| Compound | Symmetry | System | experiment | Functional | Remark | Result |
|---|---|---|---|---|---|---|
| 10H-ZnS | No. 186 | P63mc starting geometry (form 1) | volume 19.76 Å³/atom (10-layer polytype, diffraction) | PBE | - | average volume per atom 20.1 Å^3/atom |
| intermetallic AgIr<sub>3</sub>Ni<sub>2</sub> | No. 156 | at the lattice parameters of RuIr<sub>3</sub>Ni<sub>2</sub> | - | RPBE | - | net spin moment 0.26 μ_B/atom |
| Cu<sub>3</sub>PAs | No. 187 | - | - | PBEsol | - | E<sub>form</sub> 0.21 eV/atom |
| Pb2HfSnO6 | P4/mmm | - | - | PBEsol | - | m<sub>e</sub>* 0.27 mₑ |
| nickel silicide NiSi | No. 59 | - | - | MACE-MPA-0 (machine-learned potential) | doubtful: it relaxed to a cell whose proportions differ from the given one's by over 8% | energy relative to the Pnma phase 50.74 meV per atom |
| tin molybdenum chloride SnMoCl<sub>4</sub> | No. 10 | - | - | r²SCAN+rVV10 | doubtful: it includes the strain energy of another functional's geometry | E<sub>form</sub> -0.92 eV/atom |
| Pb<sub>2</sub>Si<sub>2</sub>CGe<sub>3</sub> | No. 38 | - | - | rSCAN | doubtful: it includes the strain energy of another functional's geometry | E<sub>form</sub> 0.34 eV/atom |
| ScAlBN<sub>3</sub> | No. 156 | at the lattice parameters of GaAlBN<sub>3</sub> | - | PBE | - | average nearest-neighbour interatomic distance 1.735 angstrom; mean distance between the scandium site and the 4 closest atoms 1.974 angstrom |
| calcium titanium tin oxide Ca<sub>2</sub>TiSnO<sub>6</sub> | No. 25 | - | - | PBEsol | - | volumetric mass density 4.538 g/cm^3; average nearest-neighbour interatomic distance 2.012 angstrom; lattice parameter along the a axis 3.919 angstrom; lattice parameter b 7.800 angstrom; cell parameter along the c axis 4.102 angstrom; mean distance between the calcium site and the 8 closest atoms 2.618 angstrom |
| intermetallic BaPt<sub>2</sub> | No. 227 | - | - | MACE-MPA-0 (machine-learned potential) | - | incompressibility 95 GPa |
| niobium tungsten oxide NbWO<sub>4</sub> | No. 65 | - | - | r²SCAN+D3(BJ) | doubtful: it includes the strain energy of another functional's geometry | E<sub>form</sub> -2.35 eV/atom |
| ilmenite-type NaNbO<sub>3</sub> | - | - | - | MACE-MPA-0 (machine-learned potential) | - | modulus of rigidity (Hill average) 35.60 GPa; Young's modulus (Voigt–Reuss–Hill average) 90.95 GPa; single-crystal elastic constant C11 169.3 GPa; single-crystal elastic constant C12 75.19 GPa; single-crystal elastic constant C13 21.59 GPa; single-crystal elastic constant C33 89.80 GPa |
| ordered W<sub>0.5</sub>Mo<sub>0.5</sub>Se<sub>2</sub> | - | freestanding sheet, +2% in-plane biaxial strain | - | PBEsol | - | IP 5.34 eV |
| intermetallic Co<sub>2</sub>Fe<sub>2</sub>Ni | No. 107 | - | - | PET-OMat-S (machine-learned potential) | - | incompressibility 167 GPa |
| ZrGeSb | P4/nmm | - | - | PBE | - | near-Fermi-level density of states (DOS, window half-width ≈ 0.2 eV) 0.364 states/eV per atom |
| yttrium thallium oxide YTlO<sub>3</sub> | No. 155 | - | - | SevenNet-0 (machine-learned potential) | - | single-crystal elastic constant C44 35.57 GPa; Poisson's ratio (Voigt–Reuss–Hill average) 0.359; polycrystalline longitudinal sound velocity 4.713 km/s; aggregate shear-wave velocity V<sub>S</sub> 2.212 km/s; Debye temperature from elastic constants 300.3 K |
| Fe3Co2Ni | P-3m1 | - | - | revPBE | - | near-Fermi-level density of states (DOS, window half-width ≈ 0.2 eV) 1.207 states/eV per atom; spin polarisation near the Fermi level -75.49 %; largest atomic spin magnetic moment 2.745 μ_B |
| Ba<sub>2</sub>F<sub>2</sub>ClI | No. 99 | - | - | PBEsol | - | average volume per atom 26.2 Å^3/atom |
| Tl<sub>3</sub>PBr<sub>6</sub> | No. 225 | 1.5 GPa | - | PET-OMat-S (machine-learned potential) | - | average volume per atom 33.6 Å^3/atom |
| CdBe<sub>4</sub>S<sub>3</sub>Se<sub>2</sub> | No. 160 | - | - | PBEsol | - | m<sub>e</sub>* 0.42 mₑ |
| NbSSe | P-6m2 | -1.5% uniaxial strain along [0001] | - | LDA | doubtful | near-Fermi-level density of states (DOS, window half-width ≈ 0.4 eV) 0.700 states/eV per atom |
| brucite-type H<sub>2</sub>CdO<sub>2</sub> | - | (0001) plane strained biaxially by +1% | - | r²SCAN+D3(BJ) | - | ΔE vs. the undeformed cell 0.729 meV per atom; mean in-plane stress (negative in compression) 1.521 GPa |
| scandium niobium oxide ScNbO<sub>4</sub> | No. 115 | 8 GPa | ScNbO4 (monoclinic wolframite-type, P2/c) at ambient pressure: band gap 4.8 eV (powder, UV-vis diffuse reflectance) | GLLB-SC | - | theoretical VBM–CBM gap 4.00 eV |
| Ta<sub>3</sub>SiGe<sub>4</sub> | No. 215 | - | - | r²SCAN+SOC | - | near-Fermi-level density of states (DOS, window half-width ≈ 0.2 eV) 0.696 states/eV per atom |